Computed values

FeCoNi$_2$ [Pmm2], -1% biaxial strain parallel to (001) by MEAM (force field) → volume 11.2 A^3/atom
NaLuCo$_6$O$_8$ [R$\bar{3}$] by PBE+U → volume 11.3 A^3/atom
Ge$_2$SeTe [R$\bar{3}$m] by PET-OMAD-S (machine-learned potential) → volume 23.6 A^3/atom
HfGeO$_4$ [Cmmm] by SCAN → volume 10.8 A^3/atom [measured: HfGeO4 (I41/a): volume = 10.34 Å³/atom (diffraction)]
Mg$_4$Zn$_3$O$_7$ [R3m] by MACE-MPA-0 (machine-learned potential) → volume 9.9 A^3/atom
L12 TaCo3 [Pm-3m], at 4.5 GPa by PET-MAD-S 1.6 (machine-learned potential) → volume 11.5 A^3/atom [measured: TaCo3 (Pm-3m) at ambient pressure: volume = 12.36 Å³/atom (diffraction)]
RhIrAl$_2$ [P4/mmm] by SevenNet-0 (machine-learned potential) → volume 13.7 A^3/atom
SnSi$_4$C [Cm], -2.25% biaxial strain parallel to (010) by MACE-MPA-0 (machine-learned potential) → volume 19.4 A^3/atom
wurtzite CdTe, -1% biaxial strain parallel to (0001) by PBE → volume 35.8 A^3/atom [measured: unstrained CdTe (F-43m): volume = 34.01 Å³/atom (diffraction)]
InGaScAlO$_6$ [Cm], uniaxial strain ε = +3% along [010] by PBEsol → volume 11.5 A^3/atom
SnGeSi$_3$ [Cm] by PBEsol → volume 23.2 A^3/atom
Eu$_3$Co$_3$Sb$_4$ [I$\bar{4}$3d] by PBE+U → volume 23.5 A^3/atom
α-HgI$_2$ by PET-OMAD-S+D3(BJ) (machine-learned potential) → volume 36.5 A^3/atom [measured: volume = 39.46 Å³/atom (diffraction)]
PbZnTe$_2$ [P6$_3$mc] by AM05 → volume 36.9 A^3/atom
NbTi$_3$Si$_2$Ge$_2$ [Pmmm], uniaxial strain ε = +1.5% along [001] by LDA → volume 14.9 A^3/atom
rutile TiO$_2$ [P4$_2$/mnm], +1% biaxial strain parallel to (001) by PET-MAD-S 1.6 (machine-learned potential) → volume 10.5 A^3/atom [measured: unstrained TiO2 (P42/mnm): volume = 10.40 Å³/atom (diffraction)]
SrFe2P4O14 [P-1], -1.5% biaxial strain in the (001) plane by MACE-MPA-0 (machine-learned potential) (remark: not the ground state) → volume 12.7 A^3/atom [measured: unstrained SrFe2P4O14 (P-1): volume = 12.15 Å³/atom (298 K, diffraction)]
BaCuSnO$_4$ [I4mm], at 8 gigapascals by PBE → volume 13.6 A^3/atom
AsTe [Fm$\bar{3}$m] by MACE-MPA-0 (machine-learned potential) → volume 25.9 A^3/atom
1T-HfSe$_2$ [P$\bar{3}$m1] by rev-vdW-DF2 → volume 24.8 A^3/atom
Co$_2$Ni [P$\bar{3}$m1] by EAM (force field) → volume 11.1 A^3/atom
Li$_2$ClBr [P3m1], +1% biaxial strain parallel to (0001) by r2SCAN → volume 22.9 A^3/atom
HgZnSe$_2$ [P3m1], -0.8% biaxial strain parallel to (10$\bar{1}$0) by PBE → volume 26.8 A^3/atom
body-centered cubic Ni, at 2.5 gigapascals by MEAM (force field) → volume 10.8 A^3/atom [measured: Ni (Fm-3m) at ambient pressure: volume = 10.94 Å³/atom (293 K, diffraction)]
Mg$_3$SeTe$_2$ [P3m1], +1% biaxial strain parallel to (0001) by CHGNet 0.3.0+D3(BJ) (machine-learned potential) → volume 30.5 A^3/atom
Mg3Zn2CdO6 [Pm] by PBEsol → volume 12.5 A^3/atom
ReNBr [P$\bar{6}$m2] by LDA → volume 13.6 A^3/atom
cubic perovskite BaTiO$_3$, +0.8% biaxial strain parallel to (001) by PET-OMat-S (machine-learned potential) → volume 13.3 A^3/atom [measured: unstrained BaTiO3 (Pm-3m): volume = 12.86 Å³/atom (diffraction)]
In$_2$Al$_3$P$_3$As$_2$ [R3m] by PET-OMAD-S (machine-learned potential) → volume 23.3 A^3/atom
Ga$_5$BN$_4$As$_2$ [P3m1] by PBEsol → volume 13.4 A^3/atom
ScTaO4 [Cmmm], -0.8% biaxial strain in the (001) plane by PBEsol → volume 11.7 A^3/atom
PdNiSi$_2$ [P2$_1$/m], -0.75% biaxial strain parallel to (001) by PBEsol → volume 13.2 A^3/atom